{"compound": "Na3Ca2WO6", "space_group": "C2/m, no. 12", "method": "r2SCAN+U shifted to the HSE06 gap", "refractive index at long wavelengths": 1.92, "electronic permittivity": 3.70, "refractive index at 589 nm": 1.96, "birefringence at long wavelengths": 0.088, "birefringence at 589 nm": 0.155, "onset of direct absorption at 1 per μm [eV]": 2.05}
{"compound": "Ag3OsF8", "space_group": "P2, no. 3", "method": "r2SCAN+rVV10 shifted to the HSE06 gap", "refractive index at long wavelengths": 1.90, "electronic permittivity": 3.59, "refractive index at 589 nm": 2.14, "birefringence at long wavelengths": 0.173, "birefringence at 589 nm": 0.525, "onset of direct absorption at 1 per μm [eV]": 1.60}
{"compound": "Mg14FeCrO16", "space_group": "Pmmm, no. 47", "method": "r2SCAN+U shifted to the HSE06 gap", "refractive index at long wavelengths": 1.73, "electronic permittivity": 3.00, "refractive index at 589 nm": 1.75, "birefringence at long wavelengths": 0.015, "birefringence at 589 nm": 0.022, "onset of direct absorption at 1 per μm [eV]": 3.09}
{"compound": "SrCu3Sn4O12", "space_group": "Im-3, no. 204", "method": "r2SCAN shifted to the HSE06 gap", "refractive index at long wavelengths": 2.04, "electronic permittivity": 4.16, "refractive index at 589 nm": 2.10, "Abbe number": 24, "onset of direct absorption at 1 per μm [eV]": 3.66, "calculated onset above band gap [eV]": 0.57}
{"compound": "Mn3Cr3Sb2O16", "space_group": "Cm, no. 8", "method": "r2SCAN+U shifted to the HSE06 gap", "refractive index at long wavelengths": 2.57, "electronic permittivity": 6.61, "refractive index at 589 nm": 2.44, "birefringence at long wavelengths": 0.625, "birefringence at 589 nm": 0.440, "onset of direct absorption at 1 per μm [eV]": 1.18}
{"compound": "CsAlTiO4", "space_group": "Imm2, no. 44", "expt.": "CsAlTiO4 (alloy, Imma): refractive index = 1.727 (at 589 nm, greatest principal value, immersion)", "method": "r2SCAN shifted to the HSE06 gap", "refractive index at long wavelengths": 1.69, "electronic permittivity": 2.85, "refractive index at 589 nm": 1.71, "birefringence at long wavelengths": 0.024, "birefringence at 589 nm": 0.026, "Abbe number": 42}
{"compound": "CdCl2-type nickelous chloride", "space_group": "R-3m, no. 166", "method": "r2SCAN+U+rVV10 shifted to the HSE06 gap", "refractive index at long wavelengths": 1.92, "electronic permittivity": 3.70, "refractive index at 589 nm": 1.97, "birefringence at long wavelengths": 0.069, "birefringence at 589 nm": 0.077, "Abbe number": 30}
{"compound": "RbTl2PbBr5", "space_group": "Immm, no. 71", "method": "r2SCAN+rVV10 shifted to the HSE06 gap", "refractive index at long wavelengths": 2.05, "electronic permittivity": 4.21, "refractive index at 589 nm": 2.18, "birefringence at long wavelengths": 0.104, "birefringence at 589 nm": 0.121, "Abbe number": 10}
{"compound": "Mg2MnNpO8", "space_group": "Cmmm, no. 65", "method": "r2SCAN shifted to the HSE06 gap", "refractive index at long wavelengths": 3.29, "electronic permittivity": 10.8, "refractive index at 589 nm": 2.75, "birefringence at long wavelengths": 1.508, "birefringence at 589 nm": 1.151, "onset of direct absorption at 1 per μm [eV]": 0.54}
{"compound": "K2Tm(CO3)(PO4)", "space_group": "P21/m, no. 11", "method": "r2SCAN shifted to the HSE06 gap", "refractive index at long wavelengths": 1.53, "electronic permittivity": 2.34, "refractive index at 589 nm": 1.54, "birefringence at long wavelengths": 0.066, "birefringence at 589 nm": 0.070, "Abbe number": 69}
{"compound": "CrTiV2O6", "space_group": "R3", "method": "r2SCAN+U shifted to the HSE06 gap", "refractive index at long wavelengths": 2.76, "electronic permittivity": 7.62, "refractive index at 589 nm": 3.29, "birefringence at long wavelengths": 0.121, "birefringence at 589 nm": 0.822, "onset of direct absorption at 1 per μm [eV]": 1.62}
{"compound": "Hg2GeSe4", "space_group": "I-4, no. 82", "method": "r2SCAN+rVV10 shifted to the HSE06 gap", "refractive index at long wavelengths": 3.00, "electronic permittivity": 9.01, "refractive index at 589 nm": 3.39, "birefringence at long wavelengths": 0.085, "birefringence at 589 nm": 0.112, "onset of direct absorption at 1 per μm [eV]": 1.29}